Relaxed structures from a DFT study of Ru on La's site in LaAlO3 (R-3c)

They can include metastable forms and reference structures, such as a clean host or a free molecule. Learned potentials proposed many of the starting structures, and made any amorphous part.

A periodic cell (Al16La15O48Ru, atomic moments summing to 1 μB), relaxed in r2SCAN with forces of up to 0.25 eV/Å left:
80
Lattice="-5.3688 3.0997 8.7405 -5.3688 -3.0997 -8.7405 0 -6.1993 8.7405" pbc="T T T"
Ru -5.137 -2.825 -6.176
Al -5.349 -6.166 -4.358
Al -7.964 -1.625 -4.359
Al -2.698 -1.556 -4.357
O -5.215 -4.666 -3.232
O -6.811 -2.396 -3.103
O -4.026 -2.126 -3.126
Al -5.344 -3.105 -2.199
La -5.333 -6.166 -1.117
O -6.614 -4.052 -1.059
O -3.944 -3.802 -1.079
La -7.994 -1.58 -1.093
La -2.71 -1.566 -1.11
O -5.477 -1.609 -0.96
Al -8.032 -4.654 0.029
Al -5.333 0.005 0.015
O -5.077 -7.724 1.047
O -2.461 -2.99 1.009
O -7.859 -3.054 1.084
La -5.34 -3.076 1.105
O -9.452 -0.855 1.126
O -3.963 -0.791 1.102
O -6.765 -5.583 1.159
O -4.075 -5.209 1.168
O -6.718 -0.608 1.213
O -1.232 -0.497 1.35
Al -5.321 -6.161 2.228
Al -8.049 -1.552 2.233
Al -2.634 -1.543 2.265
O -6.455 -7.416 3.228
O -9.328 -2.528 3.237
O -4.021 -2.523 3.176
O -3.894 -6.783 3.293
La -8.068 -4.623 3.305
La -2.633 -4.621 3.319
O -1.338 -2.371 3.315
O -8.413 0.023 3.291
La -5.308 -0.023 3.332
O -5.602 -4.71 3.373
O -6.687 -2.174 3.368
O -2.908 -0.116 3.442
Al -5.354 -3.102 4.402
O -7.811 -6.149 5.332
O -2.449 -6.19 5.444
O -4.029 -3.991 5.438
O -5.102 -1.524 5.437
O -6.76 0.608 5.422
La -5.337 -6.25 5.457
O -9.399 -3.955 5.478
La -2.585 -1.557 5.469
La -8.102 -1.535 5.457
O -4.086 0.99 5.543
O -1.333 -3.764 5.562
O -6.721 -3.683 5.576
Al -8.015 -4.659 6.56
Al -2.655 -4.664 6.569
Al -5.346 -0.018 6.569
O -9.333 -5.639 7.546
O -3.972 -5.578 7.584
La -5.333 -3.097 7.62
O -6.63 -0.975 7.594
O -6.659 -5.386 7.659
O -1.29 -5.348 7.72
O -2.825 -3.137 7.71
O -3.934 -0.661 7.672
O -5.574 1.485 7.743
O -8.205 -3.17 7.758
Al -8.025 -1.541 8.754
La -7.937 -4.635 9.849
O -5.205 -4.585 9.756
La -2.684 -4.644 9.846
O -6.752 -2.385 9.882
O -4.069 -2.151 9.883
La -5.357 -0.004 9.887
Al -5.325 -3.107 10.93
O -6.6 -4.08 11.98
O -3.857 -3.819 11.966
O -5.463 -1.635 12.108
La -5.335 -3.097 14.173
Al -5.336 -3.122 17.384

A periodic cell (Al16La15O48Ru, charge +3), relaxed in HSE06 with forces of up to 0.15 eV/Å left:
80
Lattice="-5.3688 3.0997 8.7405 -5.3688 -3.0997 -8.7405 0 -6.1993 8.7405" pbc="T T T"
Ru -6.14 -3.102 -5.463
O -4.526 -3.108 -5.465
O -6.631 -2.609 -3.604
O -5.016 -4.744 -3.144
O -3.926 -2.165 -3.14
Al -5.273 -3.153 -2.211
O -6.69 -3.993 -1.222
La -5.343 -6.197 -1.09
La -8.043 -1.555 -1.086
O -5.605 -1.559 -1.148
La -2.676 -1.546 -1.1
O -3.976 -3.706 -0.949
Al -8.02 -4.668 -0.012
O -5.017 -7.654 0.961
O -6.692 -5.59 1.029
O -7.771 -3.161 1.049
O -9.293 -0.933 0.956
O -4.003 -0.917 0.981
La -5.332 -3.163 1.05
O -2.36 -3.048 1.132
O -3.976 -5.234 1.203
O -6.737 -0.603 1.272
O -1.25 -0.487 1.427
Al -5.273 -6.242 2.145
Al -8.026 -1.724 2.064
Al -2.76 -1.592 2.159
O -6.626 -7.385 3.125
O -9.294 -2.515 3.172
O -3.999 -2.483 3.19
O -5.607 -4.707 3.289
La -2.68 -4.661 3.284
La -8.043 -4.641 3.271
La -5.343 0.004 3.28
O -2.874 -0.003 3.278
O -3.927 -6.787 3.386
O -6.737 -2.093 3.381
O -1.242 -1.909 3.431
Al -10.642 -3.06 4.412
Al -5.36 -3.109 4.378
Al -2.659 -7.579 4.491
O -6.745 0.59 5.28
O -7.737 -6.251 5.423
O -9.35 -4.068 5.353
O -4.007 -3.997 5.383
La -5.308 -6.19 5.472
O -2.397 -6.14 5.504
O -6.686 -3.757 5.547
O -1.322 -3.709 5.526
La -8.017 -1.61 5.534
O -5.143 -1.554 5.464
La -2.705 -1.621 5.552
O -4.008 0.914 5.572
Al -8.01 -4.675 6.538
Al -2.651 -4.636 6.566
Al -5.363 -0.008 6.561
O -9.349 -5.597 7.504
O -4.005 -5.545 7.564
O -8.223 -3.104 7.647
La -5.37 -3.104 7.647
O -2.874 -3.103 7.648
O -6.686 -0.9 7.564
O -6.686 -5.308 7.729
O -4.003 -0.661 7.727
O -5.61 1.551 7.705
O -1.319 -5.309 7.779
Al -5.361 -6.197 8.732
Al -10.643 -6.148 8.765
Al -8.008 -1.53 8.756
La -2.707 -4.588 9.739
O -6.685 -2.447 9.745
La -8.015 -4.603 9.754
O -5.143 -4.649 9.83
La -5.307 -0.021 9.819
O -4.005 -2.208 9.914
Al -5.362 -3.096 10.916
O -6.745 -4.117 11.907
O -5.614 -1.498 12.006
O -4.006 -3.723 12.108
Al -2.762 -4.613 13.136
La -5.33 -3.046 14.244

A periodic cell (Al16La15O48Ru, charge +2, net moment 1 μB), relaxed in HSE06:
80
Lattice="-5.3688 3.0997 8.7405 -5.3688 -3.0997 -8.7405 0 -6.1993 8.7405" pbc="T T T"
Ru -5.079 -3.981 -5.75
Al -8.02 -1.567 -4.381
O -5.175 -4.389 -3.757
O -6.779 -2.236 -3.168
O -4.024 -2.03 -3.082
Al -5.363 -3.034 -2.262
O -6.662 -4.094 -1.307
O -4.026 -3.927 -1.197
La -8.009 -1.552 -1.16
La -2.74 -1.516 -1.131
La -5.356 -6.213 -1.02
O -5.497 -1.66 -0.9
Al -5.342 -9.261 0.025
Al -8.021 -4.663 -0.025
O -7.822 -3.028 0.947
O -5.153 -7.63 0.969
O -6.67 -5.43 1.035
O -2.501 -2.971 0.959
O -3.869 -0.701 1.043
La -5.317 -3.151 1.061
O -4.005 -5.229 1.179
O -9.433 -0.852 1.165
O -6.691 -0.563 1.273
O -1.044 -0.587 1.598
Al -7.934 -1.607 2.091
Al -5.363 -6.234 2.206
Al -2.693 -1.527 2.221
O -9.483 -2.512 3.056
O -4.004 -2.478 3.14
O -6.796 -6.985 3.168
O -3.99 -6.782 3.342
La -7.996 -4.743 3.283
O -5.543 -4.652 3.323
La -2.737 -4.695 3.289
O -6.778 -2.24 3.345
O -1.218 -2.241 3.254
La -5.31 0.025 3.306
O -8.683 -0.167 3.352
O -2.894 -0.083 3.429
Al -2.769 -7.697 4.404
Al -5.359 -3.094 4.368
La -5.414 -6.208 5.413
O -7.978 -6.099 5.363
O -2.419 -6.109 5.401
O -3.99 -3.895 5.405
O -5.199 -1.497 5.37
O -6.777 0.658 5.371
O -9.385 -3.808 5.458
La -8.008 -1.574 5.51
La -2.697 -1.511 5.478
O -6.694 -3.738 5.577
O -1.317 -3.646 5.641
O -4.075 0.939 5.59
Al -5.384 -0.018 6.541
Al -8.055 -4.653 6.566
Al -2.693 -4.647 6.577
O -4.087 -5.573 7.468
O -6.684 -0.963 7.545
O -9.416 -5.606 7.551
La -5.351 -3.179 7.619
O -6.741 -5.453 7.672
O -4.008 -0.751 7.661
O -1.42 -5.451 7.827
O -8.18 -3.195 7.76
O -2.862 -3.184 7.763
O -5.587 1.481 7.788
Al -5.349 -6.186 8.739
Al -8.046 -1.562 8.717
O -5.197 -4.564 9.715
La -5.401 -0.162 9.675
La -8.059 -4.616 9.833
O -6.7 -2.339 9.831
La -2.673 -4.592 9.883
O -3.989 -2.17 9.982
Al -5.382 -3.129 10.933
O -6.777 -4.147 11.878
O -4.078 -3.881 12.057
O -5.572 -1.662 12.163
Al -5.399 -0.118 13.169
La -5.342 -3.151 14.217

A periodic cell (Al16La15O48Ru, charge +1), relaxed in HSE06 with forces of up to 0.15 eV/Å left:
80
Lattice="-5.3688 3.0997 8.7405 -5.3688 -3.0997 -8.7405 0 -6.1993 8.7405" pbc="T T T"
Ru -5.092 -3.978 -5.744
Al -8.023 -1.562 -4.377
O -5.2 -4.396 -3.732
O -6.781 -2.227 -3.162
O -4.026 -2.041 -3.085
Al -5.367 -3.046 -2.266
O -6.673 -4.094 -1.303
O -4.028 -3.94 -1.204
La -8.015 -1.552 -1.14
La -2.738 -1.523 -1.135
La -5.355 -6.211 -1.03
O -5.493 -1.665 -0.899
Al -5.358 -9.273 0.035
Al -8.03 -4.657 -0.02
O -2.515 -2.972 0.938
O -5.173 -7.615 0.952
O -6.679 -5.418 1.045
O -7.824 -3.011 0.952
La -5.323 -3.132 1.074
O -3.882 -0.697 1.051
O -4.012 -5.222 1.183
O -9.429 -0.83 1.155
O -6.687 -0.562 1.27
O -1.083 -0.596 1.53
Al -7.955 -1.581 2.132
Al -5.367 -6.228 2.204
Al -2.67 -1.524 2.216
O -9.447 -2.524 3.075
O -4.002 -2.481 3.136
O -6.791 -6.991 3.17
O -3.988 -6.795 3.321
La -8.009 -4.726 3.28
O -5.54 -4.663 3.338
La -2.725 -4.697 3.291
O -6.742 -2.255 3.335
O -1.258 -2.29 3.258
La -5.311 0.019 3.303
O -8.572 -0.144 3.369
O -2.889 -0.083 3.434
Al -2.777 -7.749 4.369
Al -5.354 -3.092 4.369
La -5.407 -6.214 5.407
O -7.978 -6.087 5.354
O -2.435 -6.118 5.385
O -3.989 -3.894 5.41
O -5.181 -1.493 5.367
O -6.763 0.665 5.381
O -9.387 -3.797 5.472
La -8.028 -1.562 5.481
La -2.679 -1.517 5.461
O -6.693 -3.725 5.586
O -1.315 -3.657 5.642
O -4.068 0.945 5.593
Al -5.379 -0.02 6.547
Al -8.056 -4.651 6.57
Al -2.693 -4.651 6.574
O -9.422 -5.609 7.549
O -4.088 -5.581 7.462
O -6.688 -0.973 7.535
La -5.355 -3.159 7.629
O -6.74 -5.461 7.664
O -4.011 -0.749 7.668
O -1.422 -5.457 7.802
O -8.18 -3.208 7.781
O -2.865 -3.19 7.773
O -5.584 1.474 7.776
Al -5.35 -6.185 8.739
Al -8.045 -1.561 8.717
O -5.193 -4.554 9.702
La -5.401 -0.109 9.716
La -8.073 -4.635 9.847
O -6.703 -2.323 9.845
La -2.656 -4.611 9.891
O -3.997 -2.154 9.986
Al -5.38 -3.126 10.932
O -6.763 -4.143 11.869
O -4.071 -3.891 12.045
O -5.559 -1.681 12.181
Al -5.395 -0.102 13.153
La -5.357 -3.151 14.217

A periodic cell (Al16La15O48Ru, net moment 1 μB), relaxed in HSE06 with forces of up to 0.17 eV/Å left:
80
Lattice="-5.3688 3.0997 8.7405 -5.3688 -3.0997 -8.7405 0 -6.1993 8.7405" pbc="T T T"
Al -5.37 -3.124 -8.696
Ru -4.844 -2.318 -5.55
Al -5.383 -6.156 -4.379
Al -8.022 -1.601 -4.351
O -4.283 -2.262 -3.57
O -5.353 -4.755 -3.137
O -6.951 -2.48 -3.092
Al -5.413 -3.109 -2.228
O -3.867 -3.682 -1.218
O -5.393 -1.49 -1.18
La -5.378 -6.172 -1.119
La -8.067 -1.556 -1.079
La -2.674 -1.539 -1.037
O -6.547 -3.944 -0.917
Al -2.689 -4.636 -0.006
O -4.209 -5.302 0.97
O -6.827 -0.702 0.995
O -1.501 -0.727 0.964
O -2.644 -3.13 1.122
La -5.378 -3.049 1.1
O -9.49 -0.947 1.09
O -4.15 -0.911 1.144
O -5.239 -7.829 1.245
O -6.893 -5.642 1.174
O -7.969 -3.147 1.171
Al -5.406 -6.106 2.142
Al -8.101 -1.546 2.19
Al -2.65 -1.535 2.216
O -3.882 -6.823 3.21
O -5.509 -4.627 3.246
O -1.307 -2.318 3.241
O -8.23 0.089 3.193
La -8.093 -4.61 3.292
La -2.628 -4.556 3.277
O -3.944 -2.433 3.349
O -6.614 -2.119 3.258
La -5.33 -0.001 3.291
O -2.866 -0.001 3.271
O -6.433 -7.228 3.413
O -9.261 -2.455 3.379
Al -5.385 -3.084 4.383
Al -7.96 1.568 4.429
O -1.462 -3.857 5.378
O -6.838 -3.756 5.392
La -8.136 -1.566 5.44
La -2.649 -1.548 5.43
O -4.208 0.917 5.364
O -7.934 -6.209 5.474
La -5.396 -6.162 5.525
O -9.512 -4.014 5.517
O -4.157 -4.044 5.505
O -5.257 -1.573 5.519
O -6.901 0.562 5.537
O -2.632 -6.276 5.568
Al -8.05 -4.631 6.556
Al -2.684 -4.644 6.581
Al -5.372 0.001 6.569
O -6.58 -5.25 7.613
O -8.138 -3.059 7.62
La -5.326 -3.039 7.648
O -2.752 -3.032 7.576
O -3.876 -0.594 7.593
O -5.47 1.595 7.594
O -9.271 -5.502 7.738
O -1.204 -5.242 7.66
O -3.898 -5.469 7.775
O -6.553 -0.869 7.784
Al -5.356 -6.186 8.748
Al -2.693 -1.545 8.749
O -4.192 -2.216 9.717
La -8.009 -4.668 9.77
O -5.311 -4.68 9.904
La -2.675 -4.719 9.88
O -6.883 -2.488 9.93
La -5.385 0.056 9.891
Al -5.353 -3.097 10.935
O -3.811 -3.716 11.937
O -5.419 -1.539 11.992
O -6.537 -3.97 12.175
La -5.345 -3.068 14.24

A periodic cell (Al16La15O48Ru, charge -1), relaxed in HSE06:
80
Lattice="-5.3688 3.0997 8.7405 -5.3688 -3.0997 -8.7405 0 -6.1993 8.7405" pbc="T T T"
Al -5.368 -3.128 -8.692
Ru -4.877 -2.245 -5.458
Al -8.031 -1.588 -4.358
O -4.184 -2.258 -3.425
O -5.304 -4.755 -3.139
O -6.911 -2.477 -3.14
Al -5.4 -3.109 -2.218
O -5.456 -1.493 -1.157
La -5.38 -6.188 -1.113
O -3.899 -3.679 -1.144
La -8.052 -1.542 -1.086
La -2.679 -1.55 -1.054
O -6.579 -3.961 -0.966
Al -2.691 -4.653 -0.005
O -4.194 -5.329 0.982
O -9.435 -1.022 0.971
O -1.474 -0.761 0.972
O -6.8 -0.696 1.041
O -6.866 -5.669 1.094
La -5.375 -3.061 1.088
O -4.121 -0.936 1.104
O -7.895 -3.177 1.199
O -2.606 -3.165 1.155
O -5.233 -7.846 1.251
Al -5.414 -6.126 2.146
Al -8.105 -1.546 2.188
Al -2.65 -1.544 2.214
O -5.556 -4.578 3.176
O -2.873 0.021 3.24
O -8.252 0.078 3.189
O -3.884 -6.717 3.287
La -8.084 -4.629 3.286
La -2.642 -4.57 3.283
O -9.289 -2.469 3.336
O -3.964 -2.417 3.336
O -1.327 -2.291 3.285
O -6.64 -2.094 3.321
La -5.343 -0.01 3.287
O -6.55 -7.11 3.378
Al -5.385 -3.096 4.381
Al -0.019 -3.063 4.356
Al -7.975 1.552 4.425
O -4.137 -4.111 5.433
O -6.821 -3.78 5.399
O -1.445 -3.843 5.409
La -8.146 -1.557 5.423
La -2.642 -1.534 5.427
O -4.178 0.884 5.376
O -7.942 -6.228 5.523
La -5.4 -6.23 5.479
O -9.495 -4.032 5.468
O -6.85 0.522 5.475
O -2.531 -6.296 5.595
O -5.198 -1.617 5.563
Al -2.69 -4.653 6.575
Al -8.052 -4.631 6.561
Al -5.369 -0.008 6.567
O -2.833 -3.017 7.537
O -5.522 1.622 7.541
O -8.179 -3.04 7.58
O -9.308 -5.476 7.724
O -3.917 -5.491 7.739
O -6.611 -5.245 7.655
O -1.242 -5.211 7.713
La -5.357 -3.075 7.653
O -3.905 -0.555 7.657
O -6.573 -0.867 7.767
Al -2.698 -1.55 8.744
Al -5.36 -6.185 8.75
O -4.176 -2.216 9.742
La -8.068 -4.687 9.83
O -5.248 -4.698 9.917
La -2.653 -4.729 9.891
O -6.868 -2.532 9.881
La -5.381 0.047 9.881
Al -5.364 -3.108 10.93
O -3.869 -3.696 11.989
O -5.479 -1.534 11.97
O -6.563 -3.989 12.141
La -5.34 -3.081 14.228

A periodic cell (Al16La15O48Ru, charge -2, net moment 3 μB), relaxed in HSE06:
80
Lattice="-5.3688 3.0997 8.7405 -5.3688 -3.0997 -8.7405 0 -6.1993 8.7405" pbc="T T T"
Ru -5.392 -3.113 -5.463
Al -2.71 -1.556 -4.388
O -5.23 -4.668 -3.24
O -6.842 -2.397 -3.188
O -4.063 -2.136 -3.189
Al -5.379 -3.091 -2.205
La -5.387 -6.189 -1.109
O -6.639 -4.041 -1.101
O -3.951 -3.74 -1.102
La -2.683 -1.553 -1.102
La -8.065 -1.537 -1.098
O -5.554 -1.574 -1.048
Al -2.693 -4.656 -0.01
O -5.224 -7.663 0.968
O -2.514 -3.082 1.048
O -9.431 -0.9 1.012
O -1.468 -0.64 1.019
O -6.829 -5.543 1.106
O -4.138 -5.227 1.109
O -7.874 -3.06 1.056
La -5.382 -3.091 1.086
O -4.124 -0.91 1.103
O -6.788 -0.58 1.105
Al -5.385 -6.214 2.183
Al -8.08 -1.525 2.181
Al -2.675 -1.538 2.18
O -9.299 -2.531 3.25
O -3.957 -2.506 3.244
O -6.659 -7.099 3.251
O -3.918 -6.784 3.252
La -8.052 -4.66 3.265
O -5.571 -4.665 3.308
La -2.688 -4.627 3.269
O -6.628 -2.182 3.253
O -1.302 -2.25 3.252
O -8.177 -0.013 3.296
La -5.396 0.006 3.266
O -2.921 -0.019 3.301
Al -8.041 -7.747 4.352
Al -5.381 -3.092 4.372
Al -0.018 -3.072 4.355
La -5.381 -6.265 5.405
O -2.499 -6.171 5.411
O -7.882 -6.145 5.409
La -8.135 -1.5 5.405
O -5.157 -1.516 5.415
La -2.628 -1.502 5.404
O -9.504 -4.002 5.462
O -4.147 -4.03 5.471
O -1.454 -3.696 5.471
O -6.827 -3.645 5.478
O -6.795 0.64 5.462
O -4.121 0.974 5.463
Al -8.061 -4.629 6.546
Al -2.708 -4.648 6.547
Al -5.37 -0.003 6.543
O -9.326 -5.593 7.596
O -3.941 -5.621 7.614
O -6.624 -5.278 7.617
O -1.264 -5.291 7.606
La -5.378 -3.095 7.638
O -6.631 -0.962 7.614
O -3.936 -0.623 7.617
O -8.266 -3.126 7.683
O -2.888 -3.125 7.681
O -5.553 1.528 7.654
Al -5.368 -6.183 8.727
Al -0.009 -6.191 8.741
Al -2.709 -1.54 8.732
O -5.158 -4.611 9.78
O -6.831 -2.48 9.843
O -4.148 -2.098 9.841
La -8.13 -4.683 9.87
La -2.633 -4.679 9.872
La -5.379 0.091 9.869
Al -5.378 -3.091 10.903
O -6.624 -4.049 11.988
O -3.946 -3.727 11.988
O -5.564 -1.576 12.048
La -5.38 -3.093 14.195

A periodic cell (Al16La15O48Ru, charge -3), relaxed in HSE06:
80
Lattice="-5.3688 3.0997 8.7405 -5.3688 -3.0997 -8.7405 0 -6.1993 8.7405" pbc="T T T"
Al -5.372 -3.106 -8.698
Ru -5.36 -1.76 -4.518
Al -5.373 -6.167 -4.383
O -5.21 -4.747 -3.168
O -6.87 -2.545 -3.25
O -3.871 -2.407 -3.148
Al -5.371 -3.141 -2.19
La -5.397 -6.196 -1.099
O -6.706 -3.999 -1.133
La -8.058 -1.567 -1.11
O -5.536 -1.567 -1.104
La -2.671 -1.572 -1.073
O -4.037 -3.774 -0.982
Al -5.361 -0.01 0.018
O -5.222 -7.646 0.923
O -6.72 -5.46 1.046
O -2.455 -3.099 1.046
O -9.357 -0.864 0.987
O -4.051 -0.918 1.03
O -7.91 -3.071 1.053
La -5.385 -3.105 1.089
O -6.704 -0.685 1.138
O -1.421 -0.684 1.064
O -4.051 -5.242 1.179
Al -5.373 -6.218 2.156
Al -8.082 -1.536 2.197
Al -2.647 -1.539 2.196
O -6.861 -7.062 3.052
O -3.864 -6.916 3.125
O -9.345 -2.511 3.214
O -4.026 -2.497 3.158
La -8.049 -4.683 3.278
O -5.53 -4.707 3.33
La -2.679 -4.646 3.258
O -1.401 -2.35 3.334
O -6.691 -2.298 3.296
O -8 -0.044 3.301
La -5.413 -0.004 3.274
O -2.974 -0.037 3.299
Al -8.027 1.515 4.346
Al -5.363 -3.086 4.36
Al -2.705 1.528 4.354
O -7.888 -6.181 5.431
O -2.575 -6.19 5.409
O -9.403 -4.003 5.384
O -3.994 -3.878 5.428
La -2.629 -1.558 5.389
La -8.125 -1.524 5.382
O -5.172 -1.497 5.381
O -6.673 0.739 5.434
O -1.343 -3.795 5.539
La -5.368 -6.014 5.596
O -6.722 -3.703 5.567
O -4.057 0.941 5.558
Al -5.365 -0.007 6.548
Al -2.669 -4.65 6.559
Al -8.078 -4.644 6.562
O -9.386 -5.598 7.546
O -6.72 -0.957 7.518
O -3.965 -5.538 7.644
O -1.315 -5.377 7.642
O -6.711 -5.305 7.742
O -8.295 -3.135 7.679
La -5.367 -3.067 7.677
O -2.836 -3.135 7.7
O -4.029 -0.717 7.684
O -5.54 1.484 7.711
Al -8.063 -1.567 8.733
Al -2.694 -1.55 8.743
O -5.161 -4.652 9.832
La -2.63 -4.726 9.841
O -6.737 -2.47 9.758
La -8.125 -4.721 9.873
O -4.055 -2.184 9.907
La -5.349 0.105 9.908
Al -5.369 -3.106 10.925
O -6.66 -3.986 11.966
O -5.554 -1.567 12.024
O -4.045 -3.765 12.096
La -5.373 -3.104 14.195

A periodic cell (Al16La15O48Ru, charge +3), relaxed in DD-RSH-CAM with forces of up to 0.23 eV/Å left:
80
Lattice="-5.3688 3.0997 8.7405 -5.3688 -3.0997 -8.7405 0 -6.1993 8.7405" pbc="T T T"
Ru -6.152 -3.101 -5.463
O -4.561 -3.108 -5.466
O -6.638 -2.622 -3.62
O -5.009 -4.745 -3.144
O -3.922 -2.159 -3.135
Al -5.263 -3.159 -2.21
O -6.685 -3.992 -1.221
O -5.6 -1.564 -1.151
La -5.338 -6.197 -1.09
La -8.046 -1.555 -1.088
La -2.679 -1.548 -1.097
O -3.972 -3.713 -0.948
Al -8.02 -4.671 -0.014
O -5.009 -7.653 0.961
O -6.683 -5.586 1.027
O -7.772 -3.168 1.045
La -5.324 -3.163 1.048
O -9.289 -0.939 0.951
O -4.006 -0.914 0.982
O -2.367 -3.038 1.141
O -3.969 -5.237 1.199
O -6.737 -0.619 1.264
O -1.258 -0.475 1.441
Al -5.263 -6.242 2.141
Al -8.026 -1.738 2.054
Al -2.772 -1.583 2.165
O -6.637 -7.404 3.116
O -9.294 -2.521 3.166
O -4.006 -2.479 3.189
O -5.603 -4.708 3.285
La -2.681 -4.658 3.283
La -8.047 -4.644 3.274
La -5.359 0.003 3.28
O -2.896 -0.003 3.277
O -3.927 -6.779 3.394
O -6.741 -2.108 3.371
O -1.255 -1.89 3.441
Al -10.632 -3.06 4.416
Al -5.358 -3.111 4.38
Al -2.659 -7.565 4.5
O -6.745 0.607 5.288
O -7.744 -6.261 5.417
O -9.343 -4.065 5.357
O -4.002 -3.992 5.381
La -5.31 -6.186 5.475
O -2.398 -6.134 5.509
O -6.683 -3.768 5.539
O -1.313 -3.714 5.527
La -8.002 -1.613 5.539
O -5.157 -1.551 5.462
La -2.713 -1.624 5.555
O -4.012 0.91 5.57
Al -8.005 -4.676 6.537
Al -2.652 -4.634 6.567
Al -5.362 -0.007 6.566
O -9.345 -5.589 7.504
O -4.003 -5.543 7.567
O -8.21 -3.103 7.646
La -5.368 -3.104 7.648
O -2.86 -3.103 7.647
O -6.688 -0.888 7.57
O -6.688 -5.319 7.724
O -4.002 -0.663 7.724
O -5.605 1.556 7.707
O -1.314 -5.311 7.777
Al -5.36 -6.198 8.729
Al -10.632 -6.141 8.765
Al -8.003 -1.528 8.757
La -8.001 -4.6 9.749
La -2.714 -4.585 9.736
O -5.156 -4.652 9.833
O -6.683 -2.437 9.753
La -5.308 -0.027 9.815
O -3.999 -2.214 9.916
Al -5.36 -3.094 10.914
O -6.749 -4.102 11.918
O -5.609 -1.496 12.008
O -4.013 -3.727 12.108
Al -2.774 -4.62 13.131
La -5.32 -3.045 14.244

A periodic cell (Al16La15O48Ru, charge +2, net moment 1 μB), relaxed in DD-RSH-CAM:
80
Lattice="-5.3688 3.0997 8.7405 -5.3688 -3.0997 -8.7405 0 -6.1993 8.7405" pbc="T T T"
Ru -5.082 -3.992 -5.754
Al -8.019 -1.568 -4.38
O -5.181 -4.392 -3.776
O -6.776 -2.227 -3.167
O -4.022 -2.035 -3.085
Al -5.363 -3.026 -2.263
O -6.663 -4.081 -1.306
O -4.03 -3.929 -1.199
La -8.008 -1.552 -1.162
La -2.74 -1.514 -1.13
La -5.358 -6.211 -1.021
O -5.487 -1.652 -0.903
Al -5.343 -9.261 0.027
Al -8.022 -4.662 -0.023
O -7.829 -3.025 0.949
O -5.161 -7.627 0.971
O -6.666 -5.42 1.035
O -2.508 -2.972 0.96
O -3.867 -0.7 1.05
La -5.314 -3.151 1.064
O -4.002 -5.235 1.172
O -9.444 -0.859 1.179
O -6.694 -0.57 1.266
O -1.042 -0.587 1.598
Al -7.931 -1.607 2.092
Al -5.363 -6.234 2.208
Al -2.692 -1.526 2.224
O -9.486 -2.509 3.057
O -3.997 -2.472 3.148
O -6.803 -6.968 3.171
O -1.205 -2.25 3.24
O -3.992 -6.786 3.342
La -7.993 -4.745 3.284
O -5.529 -4.65 3.324
La -2.739 -4.698 3.288
O -6.772 -2.249 3.334
O -8.678 -0.189 3.342
La -5.307 0.028 3.305
O -2.885 -0.081 3.431
Al -2.772 -7.692 4.408
Al -5.358 -3.094 4.369
La -5.415 -6.206 5.416
O -7.987 -6.1 5.369
O -2.433 -6.106 5.405
O -3.992 -3.888 5.413
O -5.21 -1.497 5.369
O -6.775 0.666 5.372
O -9.39 -3.806 5.457
La -8.011 -1.571 5.504
La -2.697 -1.514 5.479
O -6.696 -3.743 5.571
O -1.317 -3.652 5.632
O -4.075 0.93 5.59
Al -5.384 -0.022 6.542
Al -8.055 -4.653 6.566
Al -2.695 -4.644 6.578
O -4.085 -5.563 7.477
O -6.687 -0.957 7.546
O -9.415 -5.602 7.562
La -5.349 -3.178 7.622
O -6.74 -5.451 7.67
O -4.009 -0.759 7.659
O -1.416 -5.455 7.825
O -8.175 -3.194 7.754
O -2.848 -3.181 7.762
O -5.578 1.482 7.786
Al -5.35 -6.183 8.738
Al -8.045 -1.565 8.713
O -5.206 -4.568 9.722
La -5.402 -0.162 9.675
La -8.057 -4.615 9.834
O -6.699 -2.338 9.832
La -2.675 -4.592 9.88
O -3.985 -2.178 9.981
Al -5.38 -3.13 10.933
O -6.783 -4.14 11.883
O -4.082 -3.887 12.058
O -5.566 -1.667 12.164
Al -5.402 -0.126 13.166
La -5.343 -3.156 14.22

A periodic cell (Al16La15O48Ru, charge +1), relaxed in DD-RSH-CAM with forces of up to 0.11 eV/Å left:
80
Lattice="-5.3688 3.0997 8.7405 -5.3688 -3.0997 -8.7405 0 -6.1993 8.7405" pbc="T T T"
Ru -5.093 -3.983 -5.746
Al -8.023 -1.561 -4.377
O -5.199 -4.397 -3.742
O -6.778 -2.219 -3.163
O -4.023 -2.047 -3.086
Al -5.367 -3.043 -2.27
O -6.674 -4.083 -1.304
O -4.031 -3.94 -1.203
La -8.017 -1.552 -1.141
La -2.738 -1.522 -1.136
La -5.357 -6.209 -1.03
O -5.486 -1.66 -0.903
Al -5.356 -9.274 0.042
Al -8.029 -4.657 -0.02
O -7.831 -3.011 0.949
O -2.516 -2.974 0.942
O -5.184 -7.613 0.955
O -6.674 -5.408 1.044
La -5.321 -3.134 1.074
O -3.877 -0.698 1.053
O -4.008 -5.227 1.178
O -9.434 -0.828 1.171
O -6.688 -0.571 1.267
O -1.072 -0.605 1.536
Al -7.955 -1.585 2.129
Al -5.367 -6.227 2.205
Al -2.665 -1.522 2.219
O -9.457 -2.518 3.068
O -3.998 -2.473 3.14
O -6.801 -6.971 3.171
O -3.993 -6.797 3.322
La -8.009 -4.724 3.281
O -5.528 -4.66 3.339
La -2.725 -4.698 3.288
O -6.745 -2.262 3.328
O -1.245 -2.284 3.255
La -5.31 0.021 3.303
O -8.576 -0.153 3.368
O -2.885 -0.077 3.43
Al -2.781 -7.749 4.369
Al -5.354 -3.091 4.368
La -5.408 -6.217 5.409
O -7.986 -6.088 5.36
O -2.448 -6.116 5.388
O -3.988 -3.885 5.414
O -5.193 -1.493 5.366
O -6.761 0.673 5.383
O -9.389 -3.796 5.469
La -8.027 -1.561 5.482
La -2.678 -1.515 5.458
O -6.692 -3.732 5.582
O -1.312 -3.663 5.636
O -4.068 0.936 5.593
Al -5.38 -0.023 6.546
Al -8.057 -4.651 6.57
Al -2.694 -4.649 6.575
O -4.087 -5.572 7.469
O -6.689 -0.968 7.539
O -9.424 -5.602 7.558
La -5.351 -3.165 7.628
O -6.741 -5.462 7.665
O -4.015 -0.762 7.666
O -1.419 -5.464 7.802
O -8.174 -3.206 7.776
O -2.85 -3.189 7.771
O -5.575 1.471 7.779
Al -5.351 -6.184 8.738
Al -8.045 -1.564 8.716
O -5.202 -4.56 9.708
La -5.4 -0.115 9.712
O -6.698 -2.323 9.84
La -8.076 -4.635 9.851
La -2.656 -4.611 9.889
O -3.992 -2.164 9.984
Al -5.38 -3.128 10.932
O -6.769 -4.136 11.875
O -4.077 -3.894 12.049
O -5.555 -1.681 12.179
Al -5.396 -0.107 13.15
La -5.358 -3.155 14.22
